Calculated properties

siderite (CFeO3); GGA-PBEsol (remark: not the ground state); largest spin moment on one atom: 3.432 μB; vs experiment: ordered moment = 5 μB (calcite type, for Fe, neutron diffraction)
monoclinic Hf2NbO8Ti (P2, no. 3); r²SCAN; largest spin moment on one atom: 0.522 μB
monoclinic Al3CuIn2O8 (Cm, no. 8), biaxially strained by +1.6% in the (001) plane; GGA-PBE; largest spin moment on one atom: 0.096 μB; energy relative to the unstrained cell: 4.329 meV/atom; mean in-plane stress, positive in tension: 3.791 GPa
rhombohedral O3V2, under 2 GPa pressure; GGA-PBE; largest spin moment on one atom: 1.048 μB; vs experiment: O3V2 (R-3c) at ambient pressure: ordered moment = 1.2 μB (for V)
tetragonal Co12Ga2IrSn (P4/mmm, no. 123); GGA-PBE; largest spin moment on one atom: 1.500 μB
rhombohedral AgFeHf2O6 (R3, no. 146); r²SCAN+rVV10; largest spin moment on one atom: 3.949 μB
AgCrO2 (C2/m), -3% biaxial strain in the (100) plane; GGA-PBEsol; largest spin moment on one atom: 2.640 μB; energy relative to the unstrained cell: 17.00 meV/atom; mean in-plane stress, positive in tension: -7.707 GPa
triclinic Mn3O18Te6Tl2 (P-1, no. 2); r²SCAN; largest spin moment on one atom: 4.520 μB
MnGeO3 (R3c), at 5 GPa; r²SCAN (remark: not the ground state); largest spin moment on one atom: 4.525 μB; vs experiment: MnGeO3 (orthorhombic, Pbca) at ambient pressure: ordered moment = 4.37 μB (for Mn, 1.1 K, Mn I site)
orthorhombic CdCr2O10P2 (Fddd, no. 70); r²SCAN; largest spin moment on one atom: 2.380 μB
monoclinic In2Mn4O9 (C2/m, no. 12); PBE+U; largest spin moment on one atom: 3.900 μB
monoclinic AsGdLa3P7 (Cc, no. 9); PBE+U; largest spin moment on one atom: 6.890 μB
SrLaVO4 (Aem2); PBE+U; largest spin moment on one atom: 1.840 μB
hexagonal Al3CaEu2Ge3 (P63/mmc, no. 194); PBE+U; largest spin moment on one atom: 6.720 μB
lithiophilite (LiMnO4P); HSE06 (remark: not the ground state); largest spin moment on one atom: 4.601 μB; vs experiment: ordered moment = 4.29 μB (olivine, for Mn)
lithium niobate-type FeO3Ti; GGA-PBE; largest spin moment on one atom: 3.288 μB; vs experiment: FeO3Ti (R-3): ordered moment = 4 μB (for Fe, approximate, neutron diffraction)
monoclinic FeO5PbV (C2/m, no. 12); r²SCAN; largest spin moment on one atom: 4.050 μB
orthorhombic CsO3RbV (Cmce, no. 64); PBE+U; largest spin moment on one atom: 0.930 μB
monoclinic CoLi7Mn4O12 (C2, no. 5), biaxially strained by +1% in the (001) plane; LDA (remark: not the ground state); largest spin moment on one atom: 3.282 μB
monoclinic Ag2CrO4V (P2/c, no. 13); r²SCAN; largest spin moment on one atom: 2.850 μB
monoclinic CoCrF7Sr (C2, no. 5); PBE+U; largest spin moment on one atom: 2.910 μB
orthorhombic GaSnV3 (Pnma, no. 62); GGA-PBE; largest spin moment on one atom: 0.800 μB
Li3CrP2O8 (C2/m); PBE+U; largest spin moment on one atom: 2.940 μB
tetragonal CrLaMgO4 (P4/nmm, no. 129); PBE+U; largest spin moment on one atom: 2.880 μB
cubic O3SrV, antiferromagnetic order between adjacent (110) planes; GGA-PBE (remark: doubtful); largest spin moment on one atom: 0.090 μB
rhombohedral MnTe (R-3m, no. 166); MS2; largest spin moment on one atom: 4.201 μB; vs experiment: MnTe (hexagonal NiAs type, P63/mmc): ordered moment = 4.8 μB (for Mn, neutron diffraction)
monoclinic Cl2Mn (C2/m, no. 12), biaxially strained by -1% in the (001) plane; GGA-PBEsol; largest spin moment on one atom: 4.293 μB
cubic F3FeRb (Pm-3m, no. 221); GGA-PBE (remark: not the ground state); largest spin moment on one atom: 3.583 μB; vs experiment: ordered moment = 4.6 μB (for Fe)
orthorhombic KNi2O4Rb2 (Cmcm, no. 63); r²SCAN; largest spin moment on one atom: 0.520 μB
monoclinic CdCo2O3 (C2/m, no. 12); PBEsol+U; largest spin moment on one atom: 2.698 μB
rhombohedral CoMgO6Ti2 (R3, no. 146), +3.6% [1-100] uniaxial strain; GGA-PBE; largest spin moment on one atom: 2.490 μB; energy relative to the unstrained cell: 8.241 meV/atom; uniaxial stress, positive in tension: 7.192 GPa
hexagonal Ga3Hf3Ti2 (P63/mcm, no. 193), biaxially strained by +0.8% in the (0001) plane; r²SCAN; largest spin moment on one atom: 0.560 μB